Task: estimate the HSEsol result for L12 TiRh₃.
Answer: Debye temperature 539 K
As measured, it has a Debye temperature of 526 K (calorimetric).

Task: estimate the HSE06 hybrid DFT result for rock-salt lanthanum nitride (Fm3̄m, cubic).
Answer: Debye temperature 419 K
In the lab, it shows a Debye temperature of 300 K (B1, calorimetric, computed per mole of metal atoms, not per mole of all atoms, low-temperature specific heat).

Task: estimate the r²SCANh result for type-I clathrate Ba₄Au₃Ge₂₀ (remark: perhaps far from converged in the k-mesh).
Answer: Debye temperature 247 K
Experiment gives it a Debye temperature of 249 K (type-I clathrate, calorimetric, heat capacity).

Q: What does HSE06+D3 give for DyCuGe (P6₃mc, hexagonal)?
A: The Debye temperature is 364 K.

Task: estimate the PBE0 result for Co₂Al₅ (P6₃/mmc, hexagonal).
Answer: Debye temperature 654 K
In the lab, it shows a Debye temperature of 601 K (single crystal, calorimetric, relaxation calorimetry).

Q: What does HSE06 hybrid DFT give for normal spinel magnesium aluminate?
A: The Debye temperature is 858 K.
As measured, it has a Debye temperature of 879 K (spinel, 298 K, from elastic constants, from room-temperature elastic data).

Task: estimate the r²SCANh result for ZnTe (F-43m).
Answer: Debye temperature 232 K
Experiment gives ZnTe (F-43m) a Debye temperature of 225 K (from low-temperature elastic constants, on a single crystal).

Task: estimate the HSE06 hybrid DFT result for palladium silicide (Pd₂Si) (P6̄2m, hexagonal).
Answer: Debye temperature 336 K
In experiments on it, the Debye temperature is 337 K (calorimetric, low-temperature specific heat).